First-principles data

YAl3N4 (space group R-3m) by HSE -> calculated electronic band gap 1.3 eV
Pb3CdSn2Te6 (space group Cmmm) by DFT-LDA -> calculated electronic band gap 0.0 eV
PbSb2O6 (space group P-31m) by HSE -> calculated electronic band gap 3.1 eV; vs experiment: band gap 3.54 eV (powder, UV-vis diffuse reflectance)
YAgSi (space group P-62m), (10-10) surface, 6.0 Å film by GGA-PBEsol -> calculated electronic band gap 0.0 eV
Si3H, sheet, with Br for the outermost H by HSE -> calculated electronic band gap 1.6 eV
B4N3P (space group R-3m), free-standing 2D crystal, 3-layer by HSE06@PBE -> calculated electronic band gap 3.9 eV
MgZn3O4 (space group P3m1) by GGA-PBEsol -> calculated electronic band gap 1.1 eV; vs experiment: MgZn3O4 (alloy, P63mc): band gap 3.83 eV (film, optical absorption)
Ge3H, free-standing 2D crystal, chlorine replacing the outermost hydrogen by DFT-LDA -> calculated electronic band gap 0.3 eV